[SevenNet-l3i5 (machine-learned potential)] InAlO3 [R3]: shear modulus (VRH average) = 81.18 GPa, isotropic Young's modulus in the Voigt–Reuss–Hill (VRH) scheme = 207.1 GPa, elastic stiffness c11 = 330.8 GPa, elastic stiffness c12 = 133.9 GPa, elastic stiffness c13 = 64.83 GPa, elastic stiffness c33 = 234.6 GPa
[PET-OMat-S (machine-learned potential)] monoclinic MoVTa2P4 [Pm]: shear modulus (VRH average) = 95.62 GPa, isotropic Young's modulus in the Voigt–Reuss–Hill (VRH) scheme = 240.3 GPa, Poisson's ratio from the Hill-averaged bulk and shear moduli = 0.257, longitudinal sound velocity vl (polycrystalline) = 5.812 km/s, transverse wave speed cT in a polycrystalline solid = 3.326 km/s, elastic-constant Debye temperature TD = 444.2 K
[SevenNet-l3i5 (machine-learned potential)] trigonal GaB2As3 [P3m1]: shear modulus (VRH average) = 40.76 GPa, isotropic Young's modulus in the Voigt–Reuss–Hill (VRH) scheme = 104.8 GPa, elastic stiffness c11 = 126.2 GPa, elastic stiffness c12 = 38.19 GPa, elastic stiffness c13 = 59.83 GPa, elastic stiffness c33 = 186.4 GPa
[EAM (force field)] Fe2PtNi [Cmmm]: shear modulus (VRH average) = 49.34 GPa, isotropic Young's modulus in the Voigt–Reuss–Hill (VRH) scheme = 135.1 GPa
[PET-MAD-S 1.6 (machine-learned potential)] B1 NaF: shear modulus (VRH average) = 34.14 GPa, isotropic Young's modulus in the Voigt–Reuss–Hill (VRH) scheme = 84.47 GPa, elastic stiffness c11 = 119.0 GPa, elastic stiffness c12 = 20.85 GPa, elastic stiffness c44 = 26.69 GPa, Poisson's ratio from the Hill-averaged bulk and shear moduli = 0.237; vs experiment: shear modulus = 31 GPa (rocksalt), Young's modulus = 77 GPa (cubic, polycrystal, 293 K), C11 = 97 GPa (cubic, single crystal, 298 K), C12 = 23.8 GPa (NaCl type, single crystal, 300 K), C44 = 28.1 GPa (cubic, single crystal, 298 K), Poisson's ratio = 0.24
[DFT-PBEsol] orthorhombic TaLuO4 [Cmmm]: shear modulus (VRH average) = 87.72 GPa, isotropic Young's modulus in the Voigt–Reuss–Hill (VRH) scheme = 228.9 GPa, Poisson's ratio from the Hill-averaged bulk and shear moduli = 0.304, longitudinal sound velocity vl (polycrystalline) = 5.853 km/s, transverse wave speed cT in a polycrystalline solid = 3.103 km/s
[SevenNet-0 (machine-learned potential)] trigonal InBNP [P3m1]: shear modulus (VRH average) = 29.97 GPa, isotropic Young's modulus in the Voigt–Reuss–Hill (VRH) scheme = 81.41 GPa, elastic stiffness c11 = 132.4 GPa, elastic stiffness c12 = 74.20 GPa, elastic stiffness c13 = 66.29 GPa, elastic stiffness c33 = 189.0 GPa
[MACE-MPA-0 (machine-learned potential)] orthorhombic NbTlO4 [Cmmm]: shear modulus (VRH average) = 49.02 GPa, isotropic Young's modulus in the Voigt–Reuss–Hill (VRH) scheme = 130.8 GPa
[DFT-PBEsol] tetragonal AlGa2P3 [I-4m2], with the lattice vectors of Ga2AlAs3: shear modulus (VRH average) = 45.04 GPa, isotropic Young's modulus in the Voigt–Reuss–Hill (VRH) scheme = 103.0 GPa, elastic stiffness c11 = 113.8 GPa, elastic stiffness c12 = 5.50 GPa, elastic stiffness c13 = 25.34 GPa
[DFT-PBE] K2ClBr [P4/mmm]: shear modulus (VRH average) = 7.36 GPa, isotropic Young's modulus in the Voigt–Reuss–Hill (VRH) scheme = 19.30 GPa, elastic stiffness c11 = 43.23 GPa, elastic stiffness c12 = 3.79 GPa, elastic stiffness c13 = 4.15 GPa
[PET-OMAD-S (machine-learned potential)] fcc Ag: shear modulus (VRH average) = 40.62 GPa, isotropic Young's modulus in the Voigt–Reuss–Hill (VRH) scheme = 108.8 GPa, elastic stiffness c11 = 148.1 GPa, elastic stiffness c12 = 94.57 GPa, elastic stiffness c44 = 53.69 GPa, Poisson's ratio from the Hill-averaged bulk and shear moduli = 0.339; vs experiment: shear modulus = 30.3 GPa (fcc), Young's modulus = 80 GPa (fcc), C11 = 124 GPa (fcc, 298 K), C12 = 89.7 GPa (fcc, single crystal, 298 K), C44 = 46.12 GPa (300 K, adiabatic), Poisson's ratio = 0.37 (fcc)
[MACE-MPA-0 (machine-learned potential)] monoclinic Sn2NiCuAg4 [Pm]: shear modulus (VRH average) = 21.96 GPa, isotropic Young's modulus in the Voigt–Reuss–Hill (VRH) scheme = 60.46 GPa
[SevenNet-l3i5 (machine-learned potential)] trigonal Ga2InScS6 [P-3m1]: shear modulus (VRH average) = 21.64 GPa, isotropic Young's modulus in the Voigt–Reuss–Hill (VRH) scheme = 59.19 GPa, elastic stiffness c11 = 95.50 GPa, elastic stiffness c12 = 65.00 GPa, elastic stiffness c13 = 63.47 GPa, elastic stiffness c33 = 95.11 GPa
[SevenNet-0 (machine-learned potential)] monoclinic PtCo2HfSi4 [Pm]: shear modulus (VRH average) = 42.95 GPa, isotropic Young's modulus in the Voigt–Reuss–Hill (VRH) scheme = 118.2 GPa, Poisson's ratio from the Hill-averaged bulk and shear moduli = 0.376, longitudinal sound velocity vl (polycrystalline) = 4.909 km/s, transverse wave speed cT in a polycrystalline solid = 2.186 km/s, elastic-constant Debye temperature TD = 305.1 K
[DFT-PBE] orthorhombic SnPbSSe [Pmm2]: shear modulus (VRH average) = 19.97 GPa, isotropic Young's modulus in the Voigt–Reuss–Hill (VRH) scheme = 51.48 GPa, Poisson's ratio from the Hill-averaged bulk and shear moduli = 0.289, longitudinal sound velocity vl (polycrystalline) = 3.254 km/s, transverse wave speed cT in a polycrystalline solid = 1.774 km/s, elastic-constant Debye temperature TD = 192.7 K
[PET-MAD-S 1.6+D3(BJ) (machine-learned potential)] rhombohedral AlGa3TlAs5 [R3m]: shear modulus (VRH average) = 34.50 GPa, isotropic Young's modulus in the Voigt–Reuss–Hill (VRH) scheme = 87.37 GPa, elastic stiffness c11 = 113.2 GPa, elastic stiffness c12 = 37.49 GPa, elastic stiffness c13 = 32.59 GPa, elastic stiffness c33 = 129.1 GPa
[CHGNet 0.3.0 (machine-learned potential)] Cu3Au-type InPt3: shear modulus (VRH average) = 19.58 GPa, isotropic Young's modulus in the Voigt–Reuss–Hill (VRH) scheme = 56.73 GPa, elastic stiffness c11 = 198.0 GPa, elastic stiffness c12 = 177.4 GPa, elastic stiffness c44 = 30.07 GPa, Poisson's ratio from the Hill-averaged bulk and shear moduli = 0.449
[SevenNet-l3i5 (machine-learned potential)] Hg2Cd4Se5Te [P3m1]: shear modulus (VRH average) = 12.06 GPa, isotropic Young's modulus in the Voigt–Reuss–Hill (VRH) scheme = 32.96 GPa, elastic stiffness c11 = 57.83 GPa, elastic stiffness c12 = 36.34 GPa, elastic stiffness c13 = 29.04 GPa, elastic stiffness c33 = 67.21 GPa
[PET-OMat-S (machine-learned potential)] rhombohedral NiAgAsI [R3m]: shear modulus (VRH average) = 13.28 GPa, isotropic Young's modulus in the Voigt–Reuss–Hill (VRH) scheme = 36.92 GPa, elastic stiffness c11 = 76.10 GPa, elastic stiffness c12 = 36.21 GPa, elastic stiffness c13 = 45.70 GPa, elastic stiffness c33 = 105.3 GPa
[PET-OMat-S (machine-learned potential)] hexagonal PbCdW6Se6 [P-6]: shear modulus (VRH average) = 19.79 GPa, isotropic Young's modulus in the Voigt–Reuss–Hill (VRH) scheme = 51.47 GPa, elastic stiffness c11 = 42.15 GPa, elastic stiffness c12 = 19.71 GPa, elastic stiffness c13 = 32.89 GPa, elastic stiffness c33 = 239.9 GPa
[EAM (force field)] orthorhombic AgCo3 [Pmmm]: shear modulus (VRH average) = 42.93 GPa, isotropic Young's modulus in the Voigt–Reuss–Hill (VRH) scheme = 117.7 GPa, Poisson's ratio from the Hill-averaged bulk and shear moduli = 0.370, longitudinal sound velocity vl (polycrystalline) = 4.765 km/s, transverse wave speed cT in a polycrystalline solid = 2.161 km/s, elastic-constant Debye temperature TD = 309.6 K
[PET-OMat-S (machine-learned potential)] trigonal ordered GaP0.5As0.5 [P3m1]: shear modulus (VRH average) = 42.69 GPa, isotropic Young's modulus in the Voigt–Reuss–Hill (VRH) scheme = 105.4 GPa, elastic stiffness c11 = 129.4 GPa, elastic stiffness c12 = 37.88 GPa, elastic stiffness c13 = 30.12 GPa, elastic stiffness c33 = 141.7 GPa
[MACE-MPA-0 (machine-learned potential)] trigonal GeSi2C3 [P3m1]: shear modulus (VRH average) = 139.2 GPa, isotropic Young's modulus in the Voigt–Reuss–Hill (VRH) scheme = 337.1 GPa, elastic stiffness c11 = 415.8 GPa, elastic stiffness c12 = 104.5 GPa, elastic stiffness c13 = 62.92 GPa, elastic stiffness c33 = 455.6 GPa
[MACE-MPA-0 (machine-learned potential)] rhombohedral Ga2Sc5N7 [R-3m]: shear modulus (VRH average) = 121.2 GPa, isotropic Young's modulus in the Voigt–Reuss–Hill (VRH) scheme = 303.3 GPa, elastic stiffness c11 = 398.1 GPa, elastic stiffness c12 = 124.2 GPa, elastic stiffness c13 = 91.66 GPa, elastic stiffness c33 = 415.4 GPa
[AM05] LiBiH6 [R-3]: shear modulus (VRH average) = 7.89 GPa, isotropic Young's modulus in the Voigt–Reuss–Hill (VRH) scheme = 18.68 GPa, elastic stiffness c11 = 18.83 GPa, elastic stiffness c12 = 0.79 GPa, elastic stiffness c13 = 7.74 GPa, elastic stiffness c33 = 21.20 GPa
[DFT-r2SCAN] zinc-blende AlP [F-43m]: shear modulus (VRH average) = 52.12 GPa, isotropic Young's modulus in the Voigt–Reuss–Hill (VRH) scheme = 131.3 GPa, elastic stiffness c11 = 138.3 GPa, elastic stiffness c12 = 67.53 GPa, elastic stiffness c44 = 67.59 GPa
[DFT-r2SCAN] trigonal AlGaNP [P3m1] (remark: doubtful): shear modulus (VRH average) = 44.81 GPa, isotropic Young's modulus in the Voigt–Reuss–Hill (VRH) scheme = 119.5 GPa, elastic stiffness c11 = 164.3 GPa, elastic stiffness c12 = 115.1 GPa, elastic stiffness c13 = 62.15 GPa, elastic stiffness c33 = 270.5 GPa
[PET-OMat-S (machine-learned potential)] Y2Pt2BiSb [R3m]: shear modulus (VRH average) = 46.95 GPa, isotropic Young's modulus in the Voigt–Reuss–Hill (VRH) scheme = 120.8 GPa, elastic stiffness c11 = 158.1 GPa, elastic stiffness c12 = 63.10 GPa, elastic stiffness c13 = 60.98 GPa, elastic stiffness c33 = 160.4 GPa
[DFT (LDA)] tetragonal BiLaNaI [P4/mmm] (remark: doubtful): shear modulus (VRH average) = 17.58 GPa, isotropic Young's modulus in the Voigt–Reuss–Hill (VRH) scheme = 45.76 GPa, elastic stiffness c11 = 61.99 GPa, elastic stiffness c12 = 48.75 GPa, elastic stiffness c13 = 11.22 GPa, elastic stiffness c33 = 81.15 GPa
[MACE-MPA-0 (machine-learned potential)] monoclinic NiPt2CoSi4 [Pm]: shear modulus (VRH average) = 80.75 GPa, isotropic Young's modulus in the Voigt–Reuss–Hill (VRH) scheme = 211.4 GPa, Poisson's ratio from the Hill-averaged bulk and shear moduli = 0.309, longitudinal sound velocity vl (polycrystalline) = 5.545 km/s, transverse wave speed cT in a polycrystalline solid = 2.916 km/s, elastic-constant Debye temperature TD = 407.2 K
[PET-OMat-S (machine-learned potential)] orthorhombic CoFeB2 [Pmn21]: shear modulus (VRH average) = 139.8 GPa, isotropic Young's modulus in the Voigt–Reuss–Hill (VRH) scheme = 358.7 GPa
[PET-MAD-S 1.6 (machine-learned potential)] tetragonal SnPbCs2I6 [P4/mmm]: shear modulus (VRH average) = 7.49 GPa, isotropic Young's modulus in the Voigt–Reuss–Hill (VRH) scheme = 19.35 GPa, elastic stiffness c11 = 36.97 GPa, elastic stiffness c12 = 4.70 GPa, elastic stiffness c13 = 4.83 GPa, elastic stiffness c33 = 36.96 GPa